Simulation summary

| Crystal | Space group | Case | observed | Method | Remark | Result |
|---|---|---|---|---|---|---|
| rhombohedral GeCr₂VSe₆ | R3, No. 146 | Pb substituting for Cr (Pb_Cr) (site 2 of 2), substituted fraction x = 1/8 | - | r2SCAN meta-GGA | - | density of states within about 0.4 eV of the Fermi level 0.396 states/eV per atom; spin polarisation near the Fermi level 35.54 %; net spin moment of the cell 27.6 μB; largest spin moment on one atom 3.133 μB |
| MgZnO2 | P-421m | - | Mg0.5Zn0.5O (alloy): band gap 4.5 eV (film) | HSE06 hybrid DFT | - | calculated widest gap near the Fermi level 3.582 eV; calculated gap between filled and empty levels 3.582 eV |
| hexagonal Mg₃PdGa₂Al₃ | P6̄2m, No. 189 | - | - | r2SCAN meta-GGA | - | formation energy -0.34 eV/atom |
| chalcopyrite zinc tin diarsenide | - | Ti substituting for Sn (TiSn), substituted fraction x = 1/8 | undoped ZnSnAs2 (I-42d): band gap 0.7 eV (polycrystal, thermal gap from Arrhenius slope of high-temperature conductivity) | PBE0-1/3+SOC | - | calculated widest gap near the Fermi level 2.153 eV; calculated gap between filled and empty levels 2.153 eV |
| monoclinic Al₂Te₂ClI | Cm, No. 8 | Hg substituting for Al (HgAl) (next to 1 Cl), substituted fraction x = 1/12 | - | rVV10 | doubtful | substitution energy 2.68 eV |
| trigonal W₂SSeTe₂ | P3m1, No. 156 | P substituting for Se (PSe), substituted fraction x = 1/4 | - | r2SCAN+rVV10 | - | lattice constant a 3.390 Å; lattice constant c 13.41 Å; mean distance from the doped site to its 3 nearest neighbours 2.391 Å; change in volume per atom -0.818 % |
| rhombohedral Ti₂ZrMoC₄ | R3m, No. 160 | - | - | DFT (PBEsol) | - | elastic constant C33 503.7 GPa; elastic constant C44 207.2 GPa; Poisson's ratio (Hill average) 0.220; longitudinal speed of sound in a polycrystal 9.108 km/s; transverse speed of sound in a polycrystal 5.459 km/s; elastic Debye temperature 818.2 K |
| tetragonal Hf₂Co₆B | P4/mmm, No. 123 | neutral vacancy on the B sublattice (VB), cell size N_atoms = 36 | - | r2SCAN meta-GGA | - | density of states within about 0.4 eV of the Fermi level 0.525 states/eV per atom; spin polarisation near the Fermi level -75.58 %; net spin moment of the cell 14.51 μB; largest spin moment on one atom 1.595 μB |
| trigonal BaCaCu₂Si₂ | P3̄m1, No. 164 | (112̄0) slab, 6.1 Å thick film | - | AM05 | - | density of states within about 0.2 eV of the Fermi level 0.912 states/eV per atom |
| tetragonal Mg₂LaZn₄ | I4/mmm, No. 139 | (100) slab, 10.4 Å thick film | - | PBEsol+D3(BJ) | doubtful | density of states within about 0.2 eV of the Fermi level 0.517 states/eV per atom |
| tetragonal Cs₂SCl₄Br₂ | I4/mmm, No. 139 | (100) slab, 11.1 Å thick film | - | HSE03 | - | electron affinity 3.98 eV |
| orthorhombic TaMoSe₃Te | Pmm2, No. 25 | - | - | LDA+SOC | - | density of states within about 0.4 eV of the Fermi level 0.594 states/eV per atom |
| tetragonal CaPdBN | P4/nmm, No. 129 | (100) slab, 13.1 Å thick film | - | r2SCAN+SOC | - | ionization potential 3.24 eV |
| tetragonal Y₂CoAl | P4/mmm, No. 123 | Ge substituting for Al (GeAl), substituted fraction x = 1/8 | - | DFT (PBEsol) | - | substitution energy -0.71 eV |
| Sn4GeS4Se6 | Cm | sheet, 2 layers | - | PET-MAD-S 1.6+D3(BJ) (machine-learned potential) | - | cleavage energy 0.33 J/m2 |
| filled skutterudite PrFe₄As₁₂ | - | neutral As-on-Fe antisite (AsFe), vs. pure elements, 34 atoms/cell | - | vdW-DF2 | doubtful: it includes the strain energy of another functional's geometry | formation energy 4.37 eV |
| trigonal Sr₃Cu₄As₄ | P3̄m1, No. 164 | - | - | r2SCAN meta-GGA | - | lattice constant a 4.173 Å; lattice constant c 15.73 Å |
| BaNbNiAs2 | I-4m2 | Sb substituting for As, 1 in 10 | - | BLYP | - | density of states within about 0.4 eV of the Fermi level 0.717 states/eV per atom |
| monoclinic Y₃Ir₇B₂ | C2/m, No. 12 | - | - | r2SCAN meta-GGA | - | density of states within about 0.4 eV of the Fermi level 0.705 states/eV per atom |
| Mo3S2SeTe3 | Cm | sheet, 1 layer | - | optB86b-vdW | - | calculated smallest direct gap 1.358 eV |
| orthorhombic RbCuO₂ | Cmcm, No. 63 | (100) slab, 7.3 Å thick film | - | HISS | - | electron affinity 2.44 eV |
| Al5PAs2Sb2 | R3m | - | - | HSE06 hybrid DFT | - | calculated widest gap near the Fermi level 1.265 eV; calculated gap between filled and empty levels 1.265 eV |
| stannite Cu₂CdGeTe₄ | - | Au substituting for Cu (AuCu), substituted fraction x = 1/8 | - | r2SCAN meta-GGA | - | lattice constant a 6.211 Å; lattice constant c 12.04 Å; mean distance from the doped site to its 4 nearest neighbours 2.711 Å; change in volume per atom 1.267 % |
| trigonal Ca₂MgS₃ | P3̄m1, No. 164 | Li substituting for Mg (LiMg), substituted fraction x = 1/4 | - | DD-r2SCANH | doubtful | net spin moment of the cell 0.500 μB; largest spin moment on one atom 0.037 μB |
| rhombohedral TaRhCu₃Ni | R3m, No. 160 | - | - | MACE-MPA-0 (machine-learned potential) | - | transverse speed of sound in a polycrystal 2.730 km/s; elastic Debye temperature 389.8 K |
| tetragonal Hf₃Si₂ | P4/mbm, No. 127 | Fe substituting for Hf (FeHf) (6-fold site), substituted fraction x = 1/18 | - | HSE06 hybrid DFT | - | density of states within about 0.4 eV of the Fermi level 0.448 states/eV per atom; spin polarisation near the Fermi level -1.10 %; net spin moment of the cell 2.266 μB; largest spin moment on one atom 3.308 μB |
| CuSiO3 | Pmma | - | - | DFT (PBEsol) | not the ground state | calculated gap between filled and empty levels 1.576 eV |
| tetragonal RuRh₆Pd | P4/mmm, No. 123 | neutral Rh-on-Pd antisite (RhPd), vs. pure elements, 32 atoms/cell | - | HSE06 hybrid DFT | doubtful: it includes the strain energy of another functional's geometry | formation energy -0.17 eV |
| tetragonal La₂PdCu₃Ge₄ | P4̄m2, No. 115 | neutral vacancy on the Ge sublattice (VGe) (site 2 of 3), cell size N_atoms = 30 | - | r2SCAN meta-GGA | - | density of states within about 0.4 eV of the Fermi level 0.434 states/eV per atom |
| Ag4Al3 | Cm | (010) surface, 7.4 Å film | - | r2SCAN+D3(BJ) | - | density of states within about 0.2 eV of the Fermi level 0.297 states/eV per atom |
| Fe2Al | I41/amd | (110) surface, 7.6 Å film | - | DFT (PBEsol) | - | work function 4.27 eV |
| tetragonal Cd₂SnSiAs₄ | I4̄, No. 82 | - | - | PET-OMat-S (machine-learned potential) | - | shear modulus (Hill average) 25.02 GPa; Young's modulus (Hill average) 64.44 GPa; elastic constant C11 74.16 GPa; elastic constant C12 38.58 GPa; elastic constant C13 40.22 GPa; elastic constant C33 68.98 GPa |